At the LDA level, B1 lead monoselenide (-0.8% biaxial strain in the (110) plane) shows an energy relative to the unstrained cell of 0.974 meV/atom and a mean in-plane stress, positive in tension of -0.811 GPa.

According to GFN1-xTB (tight binding), 6H-carborundum [P6₃mc] (+1% biaxial strain in the (0001) plane) has a mean electron mass of 0.61 m_e. In experiments on unstrained SiC (6H, P63mc), the electron mass is 0.69 m_e.

According to MACE-MPA-0 (machine-learned potential), Al1 In1 O3 [Pm3̄m] has a shear modulus (Hill average) of 76.20 GPa, a Young's modulus (Hill average) of 194.7 GPa, an elastic constant C11 of 238.7 GPa, an elastic constant C12 of 99.78 GPa, an elastic constant C44 of 81.04 GPa and a Poisson's ratio (Hill average) of 0.278.

According to LDA, Al2 As6 Ga3 In1 [C2] (+1.8% shear strain between [001] and [010]) (remark: doubtful: the gap is so narrow that the bands may be inverted) has a mean electron mass of 0.02 m_e.

According to HSE06@PBE, rutile tin(IV) oxide [P4₂/mnm] (-1% biaxial strain in the (001) plane) has a calculated smallest direct gap of 2.448 eV. Experiment gives unstrained SnO2 (P42/mnm) a band gap of 3.6 eV (bulk).

According to PBEsol, Ruddlesden–Popper Sr₃V₂O₇ (+2% uniaxial strain along [001]) has a mean transverse strain of -0.438 %.

At the r2SCAN level, Cr1 F7 Hg1 Li2 [Ima2] shows a net moment of 0.27 μB/atom.

According to PBE, CrSb₂ (chromium diantimonide) [Fdd2] has a net moment of 0.00 μB/atom. As measured, CrSb2 (I4/mcm) has a saturation moment per atom of 0.4 μB (saturation moment).

At the PBEsol level, NaNbO₃ (sodium metaniobate) [R3m] (+0.8% uniaxial strain along [0001]) (remark: doubtful) shows a hole mass (harmonic mean over directions) of 1.626 m_e.

At the PBEsol level, ordered Rb₀.₅Li₀.₅Se [P6₃/mmc] shows a volume of 27.8 Å³/atom.

According to Tersoff (force field), alpha-beryllium monoxide has a volume of 7.4 Å³/atom. Measurements on it find a volume of 6.90 Å³/atom (diffraction).

At the GLLB-SC level, Ca1 Cd1 F4 [R3̄m] (+0.75% biaxial strain in the (10-10) plane) (remark: doubtful) shows a hole mass (harmonic mean over directions) of 2.735 m_e.

At the PBEsol level, ScAlO₃ (scandium orthoaluminate) [R3c] (at 2 GPa) (remark: without LO-TO splitting) shows a top optical phonon of 712 cm-1.

At the PBE level, ordered Hf₀.₇₅Zr₀.₂₅O₂ [P1] (+0.75% biaxial strain in the (001) plane) shows a hole mass (harmonic mean over directions) of 1.839 m_e, an energy relative to the unstrained cell of 1.590 meV/atom and a mean in-plane stress, positive in tension of 3.265 GPa.

According to PBEsol, Sr2PH [P4/mmm] has a density of states within about 0.2 eV of the Fermi level of 0.060 states/eV per atom.

At the SevenNet-0 (machine-learned potential) level, Nb1 O6 Sb1 Sn2 [P4/mmm] shows a lowest optical phonon at the zone centre (negative if imaginary) of -182.9 cm⁻¹.

At the GW (G₀W₀@PBE) level, cubic rubidium triiodoplumbate shows a calculated band gap of 2.10 eV.

At the r2SCAN level, zinc-blende InP [F-43m] (-1.2% biaxial strain in the (001) plane) shows a hole mass (harmonic mean over directions) of 0.173 m_e. Measurements on unstrained InP (zincblende, F-43m) find a hole mass of 0.6 m_e.

At the PBE level, NaCl-type cadmium monosulfide shows a volume of 20.8 Å³/atom. When CdS (F-43m) is measured, the volume is 24.81 Å³/atom (diffraction).

According to rev-vdW-DF2, ordered W₀.₇₅Mo₀.₂₅Se₂ [Pmm2] (-1.5% biaxial strain in the (010) plane) (remark: doubtful) has a hole mass (harmonic mean over directions) of 1.046 m_e.

According to PBE, Cu3Au-type PtCu₃ (at 2.5 GPa) (remark: doubtful) has a density of states within about 0.2 eV of the Fermi level of 0.447 states/eV per atom and a mean Fermi velocity of 5.295 10⁵ m/s.

According to WC, W2MoCrC4 [Pmm2] (Pmm2 order with 22% unlike pairs) has a volume of 9.9 Å³/atom.

At the PET-MAD-S 1.6 (machine-learned potential) level, Cl1 Ge2 P1 Zr2 [P4mm] (remark: without LO-TO splitting) shows a top optical phonon of 286 cm-1.

According to PBE+D3(BJ), Cl1 P1 Rb4 [P6̄m2] has a volume of 35.4 Å³/atom.